{"compound": "SnGe4SiN8", "space_group": "C2/m", "system": "C substituting for N (next to 3 Ge and 1 Si), 6.25% C", "method": "DFT-PBEsol", "computed widest DOS gap near the Fermi level EF [eV]": 0.968, "computed energy separation between the highest filled and lowest empty states [eV]": 0.000}
{"compound": "FeB-type TiSi", "space_group": "Pnma", "system": "(001) surface, 10.0 Å film", "method": "DFT-PBE", "work function φ [eV]": 4.08}
{"compound": "HfSe₆TaZr", "space_group": "Cm", "system": "two-dimensional structure, 2 layers", "method": "PBE+D3(BJ)", "work function φ [eV]": 4.96}
{"compound": "Cd₂SeTe(11-20)", "space_group": "P3m1", "system": "6.7 Å film", "method": "DFT-r2SCAN", "E_vac − E_VBM [eV]": 5.85}
{"compound": "SnSi3S4Se4", "space_group": "P1", "method": "MACE-MPA-0 (machine-learned potential)", "E_form [eV per atom]": -0.48}
{"compound": "Ir₃Mo", "space_group": "Pm-3m", "system": "point defect Oᵢ[0], 32-atom cell, Ir-rich", "method": "DFT (LDA)", "remark": "doubtful: it includes the strain energy of another functional's geometry", "formation energy [eV]": 0.99}
{"compound": "Ba₂Hf₄O₁₂PbSn", "space_group": "Pmm2", "method": "DFT-PBE", "E_form [eV per atom]": -2.96}
{"compound": "Si₂TiV", "space_group": "Pmmm", "method": "LAK", "mean density of states in a window of roughly ±0.4 eV centred on EF [states/eV per atom]": 0.610}
{"compound": "Ga4Se3S", "space_group": "P3m1", "system": "neutral Li interstitial, 32-atom cell", "method": "PBE+D3(BJ)", "displacement d_max of the most displaced host atom [Å]": 0.158}
{"compound": "thortveitite-type Mg2As2O7", "space_group": "C2/m", "system": "(110) surface, 15.3 Å film", "method": "HSE06@PBE", "E_vac − E_CBM [eV]": 3.61}
{"compound": "tetradymite-type Sb₂SeTe₂", "system": "two-dimensional structure, 3 layers", "lab value": "bulk Sb2SeTe2 (R-3m): band gap = 0.34 eV (296 K, optical transmission)", "method": "PBE+D3(BJ)", "computed band gap [eV]": 0.24}
{"compound": "CdMgO₈Zn₆", "space_group": "Cm", "method": "MACE-MPA-0 (machine-learned potential)", "GH [GPa]": 34.70, "E_Hill [GPa]": 94.78, "highest Γ-point phonon frequency of the simulation cell [1/cm]": 517.5, "enthalpy of mixing ΔH_mix from the Pm end members CdZn₃O₄ and MgZn₃O₄ [meV atom⁻¹]": 2.895, "Poisson's ratio (Hill)": 0.365, "polycrystalline longitudinal elastic wave velocity vl [km/s]": 5.561}
{"compound": "orthorhombic platinum monosilicide(010)", "space_group": "Pnma", "system": "5.4 Å film", "method": "DFT-PBE", "surface formation energy [J/m^2]": 1.54}
{"compound": "Bi₂Ge₂S₅", "space_group": "Cm", "method": "DFT-r2SCAN", "density [g/cm3]": 5.250, "avg. NN distance rNN [Å]": 2.510, "lattice parameter a [Å]": 12.50, "cell parameter along the b axis [Å]": 5.555, "c-axis length [Å]": 8.727, "angle β between the conventional lattice vectors a and c [deg]": 131.0}
{"compound": "Co₂RhRu₂(11-20)", "space_group": "R3m", "system": "7.8 Å film", "method": "PET-OMat-S (machine-learned potential)", "surface formation energy [J/m^2]": 2.43}
{"compound": "diamond-cubic Ge", "space_group": "Fd-3m", "system": "(001) surface, 8.6 Å film, hydrogen-capped", "method": "RPBE", "E_vac − E_CBM [eV]": 3.65}
{"compound": "Ge₂S₄Sb₂Se", "space_group": "Cm", "method": "r²SCAN+rVV10", "remark": "doubtful: it includes the strain energy of another functional's geometry", "enthalpy of mixing ΔH_mix from the Cm end members Ge₂Sb₂Se₅ and Ge₂Sb₂S₅ [meV atom⁻¹]": 6.877}
{"compound": "BAs (boron monoarsenide)", "space_group": "P3m1", "system": "two-dimensional structure, 2 layers", "method": "DFT (LDA)", "me* [mₑ]": 0.32}
{"compound": "GaO₃Sc", "space_group": "R-3", "method": "DFT-PBEsol", "E_form [eV per atom]": -2.70}
{"compound": "Al₃CuPt", "space_group": "P3m1", "system": "point defect V_Pt[0], 30-atom cell", "method": "DFT-PBE", "mean outward NN displacement Δr around the defect [Å]": -0.065, "displacement d_max of the most displaced host atom [Å]": 0.159}
{"compound": "O₄SiSn(010)", "space_group": "Cmmm", "system": "6.4 Å film", "method": "DFT (LDA)", "E_vac − E_VBM [eV]": 7.83}
{"compound": "Ag3Pt", "space_group": "Pm-3m", "method": "rev-vdW-DF2", "atomic volume [Å^3/atom]": 17.0}
{"compound": "Ag (metallic silver)", "space_group": "R-3m", "system": "(11-20) surface, 7.2 Å film", "method": "DFT-PBEsol", "mean density of states in a window of roughly ±0.2 eV centred on EF [states/eV per atom]": 0.244}
{"compound": "InAlNSb", "space_group": "R3m", "system": "(11-20) surface, 3.9 Å film", "method": "DFT-PBE", "computed lowest direct bandgap [eV]": 1.531}